marcasite-type CuSe₂(100) surface, 5.1 Å film by r²SCAN → density of electronic states g(E) within roughly 0.2 eV on either side of the Fermi level 0.600 states/eV per atom
Ge5Si in P3m1, Ga substituting for Ge (site 7 of 10), 2.5% Ga by rev-vdW-DF2 (remark: doubtful) → total spin magnetic moment of the cell 0.333 μB, largest on-site spin moment 0.020 μB
rhombohedral InGaSSe in R3m, sheet, 1 layer by LDA (VWN) → computed energy band gap 1.2 eV
Na2CdSnS4 in I-42m, (001) surface, 16.4 Å film by r²SCAN → ionisation energy 6.5 eV
rhombohedral K₄HgP₂ in R-3m, substitutional Ba on the K site (Ba_K) (9-fold site), under +0.8% of biaxial strain in the (0001) plane, 6.25% Ba by PBE+D3 (remark: doubtful: the moment doesn't fit the electron count, so bands are partly filled on this k-mesh) → computed maximum gap around the Fermi energy 0.885 eV, computed energy gap between occupied and unoccupied states 0.000 eV
orthorhombic VNbS₄(010) surface in Cmmm, 12.4 Å film by PET-OMAD-S (machine-learned potential) → E_surf 0.4 J/m²
trigonal LaY₂LuO₆ in P3m1, neutral O vacancy (V_O) (next to 3 La, 6 O and 3 Y), 30-atom cell by GGA-PBEsol → computed maximum gap around the Fermi energy 2.456 eV, computed energy gap between occupied and unoccupied states 1.008 eV
Heusler MnAu₂Al(110) surface, 6.8 Å film by RPBE → WF 4.4 eV
rock salt AlN(001) surface, 6.1 Å film by GGA-PBE → computed energy band gap 3.3 eV; vs experiment: bulk AlN (P63mc): band gap 6.0 eV (direct)
trigonal ZnCd₂Mn₃Te₆ in P312 by DFT-LDA (remark: not the ground state; doubtful: it includes the strain energy of another functional's geometry) → E_f 0.1 eV per atom
orthorhombic WMoS₄ in Pmma by rVV10 (remark: doubtful: it includes the strain energy of another functional's geometry) → E_f -0.9 eV per atom
rock-salt CaSe in Fm-3m, Te substituting for Se, 1 in 16 by SevenNet-0 (machine-learned potential) → substitution energy 0.9 eV
orthorhombic ZrMoS₄ in Pmmn by DFT-LDA → density of electronic states g(E) within roughly 0.4 eV on either side of the Fermi level 0.569 states/eV per atom
trigonal Cd₄Mg₂S₃Se₃ in P-3m1 by PBE+D3(BJ) (remark: doubtful) → density of electronic states g(E) within roughly 0.4 eV on either side of the Fermi level 0.079 states/eV per atom
hexagonal Ti₄InAlN₂ in P-6m2, neutral Al self-interstitial (Alᵢ), 32-atom cell by GGA-PBE → largest host-atom relaxation distance 1.686 Å
InGa2P3 in Imm2 by PET-OMAD-S (machine-learned potential) → cell volume per atom 22 Å³ per atom
cubic AlAs(001) surface in Pa-3, 3.5 Å film by r²SCAN → mean nearest-neighbour distance 2.390 Å, slab thickness between the outermost nuclei 2.167 Å, shortest interatomic distance 2.390 Å
hexagonal TiTaAlC in P6₃mc by GGA-PBE → cell volume per atom 14 Å³ per atom
cubic Mo(110) surface in Im-3m, 4.5 Å film by PW91 (remark: doubtful: it includes the strain energy of another functional's geometry) → E_surf 2.8 J/m²; vs experiment: Mo (Im-3m): mean surface energy 1.96 J/m² (solid at melting point)
Al₂TeSe, substitutional Sn on the Al site (Sn_Al) (next to 1 Al and 3 Te) in a sheet, 1 in 18 by GGA-PBE → largest on-site spin moment 0.036 μB
In2GaN3 in P3m1, (11-20) surface, 5.1 Å film by GGA-PBEsol → EA 4.6 eV
orthorhombic Mg₃InPt₄Zn₄ in Pmm2 by GGA-PBEsol → mass density 10.59 g/cm3, mean nearest-neighbour distance 2.654 Å, length of lattice vector a 4.960 Å, unit-cell edge length b 5.466 Å, c 7.111 Å, average distance between Mg and its 16 nearest neighbours 3.053 Å
cubic Zn₃CdTe₄ in P-43m by PBE+D3 (remark: doubtful: the pseudopotential, basis or grid may have caused an error) → maximum zone-centre vibrational frequency of the computational cell 160.0 1/cm
Ag2Al3, (001) film, about 10 Å thick (on the ordered crystal's own axes), with In for the outermost Al by revPBE (remark: doubtful) → density of electronic states g(E) within roughly 0.2 eV on either side of the Fermi level 0.371 states/eV per atom
cubic In₄SbP₃ in P-43m by PBE+D3 → E_f -0.2 eV per atom
monoclinic ZnWO₄(001) surface in P2/c, 5.0 Å film by GGA-PBE → EA 3.9 eV
Hf2N2IBr, sheet by HSE (remark: doubtful) → ionisation energy 5.9 eV
D022 TaAl3 in I4/mmm, (100) surface, 7.7 Å film by GGA-PBEsol → density of electronic states g(E) within roughly 0.2 eV on either side of the Fermi level 0.514 states/eV per atom
orthorhombic Ca₂PbO₄(010) surface in Pbam, 9.7 Å film by MS2 → computed energy band gap 1.8 eV; vs experiment: Ca2PbO4 (Pbam): optical gap 2.94 eV (from a Tauc plot, at an unstated temperature, by diffuse reflectance, on a powder)
monoclinic ScInN₂ in Cm by SevenNet-0 (machine-learned potential) → cell volume per atom 12 Å³ per atom
orthorhombic TiNbSi₄ in F222 by PET-OMat-S (machine-learned potential) → bulk modulus B 157 GPa
trigonal SrMn₂P₂ in P-3m1 by GGA-PBEsol → length of lattice vector a 3.770 Å, c 7.045 Å